ordered In0.5Ga0.5Sb (space group Cm, monoclinic), substitutional Pb impurity at the Ga site (PbGa) (6-fold site), 1 out of 8
functional: DFT (r2SCAN)
unit-cell edge length a: 6.593 Å
lattice constant b: 5.645 Å
c: 11.21 Å
average bond length at the dopant site (6 nearest neighbors): 3.170 Å
lattice volume change on a per-atom basis: 1.956 %

diamond-cubic Ge (space group Fd-3m, cubic), substitutional As (AsGe), doped with 12.5% arsenic
functional: DFT (r2SCAN)
unit-cell edge length a: 5.734 Å
average bond length at the dopant site (4 nearest neighbors): 2.523 Å
lattice volume change on a per-atom basis: 3.148 %

ordered TiSe0.5S0.5 (space group Pmm2, orthorhombic), +1.2% biaxial strain in the (010) plane ({11-20} of the parent hexagonal lattice)
functional: DFT-LDA
unit-cell edge length a: 3.236 Å
lattice constant b: 3.284 Å
c: 5.748 Å

Mo4S7Se (space group P3m1), Br substituting for S (site 5 of 7), 3.57% Br
functional: PBE+D3(BJ)
unit-cell edge length a: 3.168 Å
c: 24.41 Å
average bond length at the dopant site (3 nearest neighbors): 2.637 Å
lattice volume change on a per-atom basis: 0.712 %

cobalt nickel silicide (CoNiSi4) (space group R-3m, rhombohedral), substitutional Mn impurity at the Co site (MnCo), 1 out of 4
functional: DFT (PBEsol)
unit-cell edge length a: 3.780 Å
c: 18.53 Å
average bond length at the dopant site (8 nearest neighbors): 2.298 Å
lattice volume change on a per-atom basis: 0.676 %

Sr2ZrTiO6 (space group I4/m), N substituting for O (4-fold site), 16.7% N
functional: DFT (PBEsol)
unit-cell edge length a: 5.684 Å
c: 8.088 Å
average bond length at the dopant site (2 nearest neighbors): 2.069 Å
lattice volume change on a per-atom basis: 2.356 %

GeSb2S2Te2 (space group R3m, rhombohedral), substitutional Pb impurity at the Sb site (PbSb) (next to 3 S and 3 Te), 1 out of 8
functional: rev-vdW-DF2
unit-cell edge length a: 4.086 Å
c: 38.67 Å
average bond length at the dopant site (6 nearest neighbors): 3.045 Å
lattice volume change on a per-atom basis: 0.209 %

moncheite (PtTe2), substitutional P impurity at the Te site (PTe), 1 out of 18
functional: DFT (PBEsol)
unit-cell edge length a: 4.018 Å
c: 5.122 Å
average bond length at the dopant site (3 nearest neighbors): 2.452 Å
lattice volume change on a per-atom basis: -1.724 %

ordered Ge0.5SiSn0.5C (space group I-4m2, tetragonal), substitutional Bi impurity at the Ge site (BiGe), 1 out of 5
functional: DFT (r2SCAN)
unit-cell edge length a: 3.519 Å
c: 15.32 Å
average bond length at the dopant site (4 nearest neighbors): 2.516 Å
lattice volume change on a per-atom basis: 2.407 %

bixbyite In2O3 (space group Ia-3)
functional: DFT (PBE)
unit-cell edge length a: 10.30 Å
observed: a = 10.11 Å (cubic)

MoGeSi (space group I4mm, tetragonal)
functional: DFT-LDA
unit-cell edge length a: 3.225 Å
c: 7.955 Å

anti-CdCl2-type Cs2O
functional: DFT (r2SCAN)
unit-cell edge length a: 4.204 Å
c: 20.22 Å
ρ: 4.536 g/cm^3
mean nearest-neighbour distance: 2.861 Å
shortest interatomic distance d_min: 2.861 Å
observed: a = 4.256, c = 18.99 Å (X-ray powder diffraction), density = 4.65 g/cm³ (hexagonal, 298 K)

B2 YIr (space group Pm-3m, cubic)
functional: DFT (r2SCAN)
unit-cell edge length a: 3.417 Å
ρ: 11.70 g/cm^3
mean nearest-neighbour distance: 2.960 Å
shortest interatomic distance d_min: 2.960 Å
observed: a = 3.4 Å

ordered Hf0.25Zr0.75O2 (space group I-42m, tetragonal)
functional: DFT (r2SCAN)
unit-cell edge length a: 5.084 Å
c: 10.44 Å

ordered Ta0.5Nb0.5C (space group P4/mmm, tetragonal)
functional: DFT (PBEsol)
unit-cell edge length a: 3.145 Å
c: 4.441 Å
ρ: 11.26 g/cm^3
mean nearest-neighbour distance: 2.221 Å
shortest interatomic distance d_min: 2.221 Å

W-Mn compound WMn (space group Cmm2, orthorhombic)
functional: DFT (PBEsol)
unit-cell edge length a: 3.121 Å
lattice constant b: 4.248 Å
c: 12.12 Å
ρ: 14.81 g/cm^3
mean nearest-neighbour distance: 2.482 Å
shortest interatomic distance d_min: 2.336 Å

HfSnSi2O8 (space group I-4m2), In substituting for Si (site 1 of 2), 25% In
functional: DFT (r2SCAN)
unit-cell edge length a: 6.623 Å
c: 6.272 Å
average bond length at the dopant site (4 nearest neighbors): 1.991 Å
lattice volume change on a per-atom basis: 7.464 %

NbWS3Te (space group P3m1, trigonal), substitutional Se impurity at the S site (SeS) (site 1 of 3), 1 out of 12
functional: PBE+D3(BJ)
unit-cell edge length a: 3.256 Å
c: 12.71 Å
average bond length at the dopant site (3 nearest neighbors): 2.572 Å
lattice volume change on a per-atom basis: 1.650 %

titanium tantalum silicide (TiTaSi4) (space group F222, orthorhombic)
functional: DFT (PBEsol)
unit-cell edge length a: 4.778 Å
lattice constant b: 8.252 Å
c: 8.562 Å

orthorhombic SiS2, substitutional As impurity at the S site (AsS), 1 out of 24
functional: PBE+D3(BJ)
unit-cell edge length a: 5.294 Å
lattice constant b: 9.708 Å
c: 5.536 Å
average bond length at the dopant site (2 nearest neighbors): 2.355 Å
lattice volume change on a per-atom basis: 0.172 %

Fe-Pt-Pd-Ni compound Fe3PtPd4Ni4 (space group Pm, monoclinic), substitutional Ag impurity at the Pd site (AgPd) (next to 4 Fe, 2 Ni, 4 Pd and 2 Pt), doped with 12.5% silver
functional: DFT (PBE)
unit-cell edge length a: 5.410 Å
lattice constant b: 3.665 Å
c: 8.497 Å
average bond length at the dopant site (12 nearest neighbors): 2.732 Å
lattice volume change on a per-atom basis: 0.707 %

lead tin selenide (Pb4SnSe5) (space group R-3m, rhombohedral), substitutional Bi impurity at the Se site (BiSe) (site 2 of 3), doped with 20% bismuth
functional: DFT (PBE)
unit-cell edge length a: 4.333 Å
c: 56.53 Å
average bond length at the dopant site (6 nearest neighbors): 3.338 Å
lattice volume change on a per-atom basis: 3.494 %

2H-MoSSe (space group P63mc)
functional: r2SCAN+D3(BJ)
unit-cell edge length a: 3.234 Å
c: 12.64 Å

Si2CGe (space group P3m1, trigonal)
functional: DFT (PBE)
unit-cell edge length a: 3.492 Å
c: 11.85 Å
ρ: 3.740 g/cm^3
mean nearest-neighbour distance: 2.074 Å
shortest interatomic distance d_min: 1.907 Å